Simulation summary

At the MS-B86bl level, RhZr$_{2}$Mg (space group P4mm, #99) shows an average DOS within approximately ±0.2 eV of the Fermi level of 0.500 states/eV per atom and a mean magnitude of the group velocity on the Fermi surface of 3.918 10⁵ m/s.

According to r²SCAN, Pd$_{2}$VLi (space group P4/mmm, #123) has a ρλ figure of merit for basal-plane transport of 7.738 10⁻¹⁶ Ω m² and a c-axis resistivity scaling figure of merit (ρ$_{0λ}$) of 7.846 10⁻¹⁶ Ω m².

At the r2SCAN+D3(BJ) level, LaBaNO (space group Cm, #8) (remark: doubtful) shows a static k value of 73.7.

According to vdW-DF-C09, Y3Au3Ag3Al2Ga (space group Imm2) (remark: doubtful: it includes the strain energy of another functional's geometry) has a formation energy referenced to the F-43m phases of YAuAgAl and YAuAgGa of -4.309 meV/atom.

Measurements on GaN (P63mc) find a volume of 11.52 Å³/atom (diffraction). According to HSE, wurtzite GaN (space group P6$_{3}$mc, #186) has an average volume per atom of 11.4 Å³ per atom.

According to SCAN+rVV10, Ni$_{3}$Ti$_{2}$ZrSi$_{3}$ (space group P3m1, #156) has a heat of formation of -0.85 eV atom⁻¹.

As measured, BN (hexagonal layered, P63/mmc) has a smallest direct gap of 6.36 eV (film, 300 K, photocurrent excitation spectroscopy). At the v2-sregTM level, zincblende BN (-2.4% uniaxial deformation along [001]) shows a calculated smallest direct gap of 8.958 eV.

At the MN15-L level, HfSnO$_{3}$ (space group P2$_{1}$/m, #11) shows a calculated energy gap of 1.58 eV.

At the r²SCAN level, WCs$_{3}$O$_{3}$F$_{3}$ (space group R3, #146) shows a static k value of 8.4.

At the AK13 level, ordered In$_{0.2}$Sc$_{0.2}$Al$_{0.6}$N (space group R3m, #160) shows a mean electronic dielectric constant ε$_{∞}$ of 5.044 and a zero-frequency electronic refractive index (directional average) of 2.246.

According to HSE12, PtOsCaSi$_{2}$ (space group I-4m2, #119) has an average volume per atom of 16.8 Å³ per atom.

According to GGA-PBEsol, YLaSrF$_{8}$ (space group C2, #5) has a frequency of the highest optical mode at Γ in the computed cell of 442.8 cm^-1.

In the lab, unstrained Ta2O5 (Amm2) shows a band gap of 4.0 eV (powder, diffuse reflectance). At the r²SCAN level, Ta$_{2}$O$_{5}$ (space group Cmmm, #65) (shear strain of +5.4% between the [100] and [010] directions) shows a calculated smallest direct gap of 3.516 eV.

At the GGA-PBEsol level, ZrRuFeSi (space group Imm2) shows a calculated energy gap of 0.27 eV.

At the HISS level, MgCs$_{2}$H$_{4}$ (space group I4/mmm, #139) (biaxially strained by -2.4% in the (100) plane) shows a calculated smallest direct gap of 4.694 eV.

At the HSE level, CoRhCaP$_{2}$ (space group I-4m2, #119) shows a calculated energy gap of 0.00 eV.

At the r²SCAN level, In$_{3}$YO$_{6}$ (space group R3, #146) shows a lattice parameter a of 5.572 angstrom, a lattice parameter c of 14.73 angstrom, a crystal density of 6.659 g/cm3 and an average nearest-neighbor distance ⟨d$_{NN}$⟩ of 2.143 angstrom.

At the r2SCAN+rVV10 level, ordered RaCu$_{2}$As$_{0.5}$P$_{1.5}$ (space group Amm2, #38) shows an average DOS within approximately ±0.2 eV of the Fermi level of 0.521 states/eV per atom.

According to HSE, CaFeS2O8 (space group C2/m) has a maximum local spin moment of 3.590 μB.

At the r2SCAN+SOC level, CuPt$_{2}$W (space group P4/mmm, #123) (biaxially strained by +0.75% in the (100) plane) shows an average volume per atom of 14.5 Å³ per atom.

According to GGA-PBEsol, CuNa$_{2}$As (space group Cmcm, #63) (uniaxial [001] strain of +2%, laterally clamped) (remark: without LO-TO splitting) has a highest phonon wavenumber at q = 0 (without LO–TO splitting) of 292 cm^-1.

According to SCAN, BaGe$_{2}$ (space group P-3m1, #164) has an average DOS within approximately ±0.2 eV of the Fermi level of 0.120 states/eV per atom.

According to GGA-PBEsol, TaRu5Si4 (space group P4/mmm) (+0.75% biaxial strain in the (110) plane) has an average volume per atom of 13.0 Å³ per atom.

According to HSE06+D3, ordered In$_{0.25}$Ga$_{0.75}$Te$_{0.75}$S$_{0.25}$ (space group P3m1, #156) (biaxially strained by +2% in the (0001) plane) has an average volume per atom of 30.8 Å³ per atom.